How well do first-principles methods describe CaZnSi2O6 (C2/c)?

Volume: calculated: r²SCAN 12.45 Å³/atom | lab: 11.18 Å³/atom (diffraction); 11.10 Å³/atom (298 K, diffraction)
Bulk modulus: calculated: r²SCAN 91.1 GPa | lab: 109.6 GPa (single crystal, high-pressure single-crystal X-ray diffraction)